{"formula": "rhombohedral Cd2SSe", "sg": "#160", "case": "(11-20) surface, 4.3 Å film", "xc": "PBEsol", "computed minimum vertical band gap [eV]": 2.071}
{"formula": "trigonal Zn3SSeTe", "sg": "#156", "case": "(11-20) surface, 6.0 Å film", "xc": "PBEsol", "computed minimum vertical band gap [eV]": 1.976}
{"formula": "trigonal Ge3Si", "sg": "#156", "xc": "PBE", "remark": "doubtful: the gap is so narrow that the bands may be crossed or inverted", "computed minimum vertical band gap [eV]": 0.017}
{"formula": "cubic CaSO4", "sg": "#216", "case": "(1 1 0) surface, 9.0 Å film", "xc": "HSE06@PBE", "computed minimum vertical band gap [eV]": 5.797}
{"formula": "tetragonal KCsH2F4", "sg": "#97", "case": "(1 0 0) surface, 8.9 Å film", "xc": "HSE06@PBE", "remark": "doubtful: the cells may differ in a second way, such as a distortion that only some of them made, so their differences needn't come from the stated change", "computed minimum vertical band gap [eV]": 8.503}
{"formula": "SiO2", "sg": "I-4", "case": "(110) surface, 18.8 Å film", "xc": "PBE0@PBE", "computed minimum vertical band gap [eV]": 6.401, "measured": "bulk SiO2 (P42/mnm): optical gap 8.75 eV (single crystal, 290 K, optical absorption threshold)"}
{"formula": "orthorhombic Ge5Si", "sg": "#44", "xc": "HSE03", "computed minimum vertical band gap [eV]": 0.737}
{"formula": "beta-Sn3N4", "sg": "#176", "case": "(0001) surface, 6.9 Å film", "xc": "HSEsol", "computed minimum vertical band gap [eV]": 0.917, "measured": "bulk Sn3N4 (γ, spinel, Fd-3m): band gap 1.55 eV"}
{"formula": "trigonal ZnCdS2", "sg": "#156", "case": "(11-20) surface, 3.9 Å film", "xc": "HSE06+D3(BJ)", "computed minimum vertical band gap [eV]": 3.785}
{"formula": "GeS2", "sg": "P42/nmc", "xc": "HSE06@PBE", "computed minimum vertical band gap [eV]": 2.286}
{"formula": "orthorhombic Sn5CdO6", "sg": "#25", "case": "nanosheet, 1 layer", "xc": "LDA", "computed minimum vertical band gap [eV]": 1.595}
{"formula": "monoclinic Zn2CdMgTe4", "sg": "#8", "xc": "PBEsol", "computed minimum vertical band gap [eV]": 1.207}
{"formula": "rhombohedral SnPbTe2", "sg": "#166", "case": "(11-20) surface, 4.5 Å film", "xc": "HSE06", "computed minimum vertical band gap [eV]": 1.389}
{"formula": "zinc-blende CdS", "case": "(1 1 0) surface, 10.4 Å film", "xc": "LDA", "computed minimum vertical band gap [eV]": 1.404, "measured": "bulk CdS (sphalerite, F-43m): band gap 2.42 eV (298 K)"}
{"formula": "Na2Te", "case": "slab cut parallel to the (110) plane, about 8 Å thick", "xc": "HSE06@PBE", "computed minimum vertical band gap [eV]": 2.730}
{"formula": "chalcopyrite MgSiN2", "case": "(1 1 0) surface, 9.8 Å film", "xc": "PBE0@PBE", "computed minimum vertical band gap [eV]": 4.873, "measured": "MgSiN2 (Pna21): smallest direct gap 6.35 eV (film, optical transmittance)"}
{"formula": "Al2NP", "sg": "R3m", "case": "(11-20) surface, 5.2 Å film", "xc": "PBE+D3", "computed minimum vertical band gap [eV]": 0.825}
{"formula": "monoclinic Zr2Se3S3", "sg": "#6", "case": "nanosheet, 1 layer", "xc": "PBE0@PBE", "computed minimum vertical band gap [eV]": 2.073}
{"formula": "ZnGeN2", "sg": "R3m", "case": "(11-20) surface, 6.4 Å film", "xc": "r2SCANh", "computed minimum vertical band gap [eV]": 1.582, "measured": "bulk ZnGeN2 (Pna21): band gap 3.2 eV"}
{"formula": "orthorhombic GeSe", "xc": "HSE06@PBE", "computed minimum vertical band gap [eV]": 1.417, "measured": "smallest direct gap 1.15 eV (single crystal, room-temperature absorption)"}
{"formula": "CaZrO3", "sg": "P3m1", "case": "(11-20) surface, 7.1 Å film", "xc": "LAK", "computed minimum vertical band gap [eV]": 4.008}
{"formula": "monoclinic SnTiHf2S8", "sg": "#8", "case": "nanosheet, 1 layer", "xc": "PBE+D3(BJ)", "computed minimum vertical band gap [eV]": 0.880}
{"formula": "BC8 C", "case": "(0 0 1) surface, 8.9 Å film, hydrogen-capped", "xc": "PBE0@PBE", "computed minimum vertical band gap [eV]": 3.931, "measured": "bulk C (diamond, Fd-3m): smallest direct gap 7.4 eV (single crystal, 300 K, type IIa, optical)"}
{"formula": "tetragonal SnPbO2", "sg": "#129", "xc": "PBE0@PBE", "computed minimum vertical band gap [eV]": 3.043}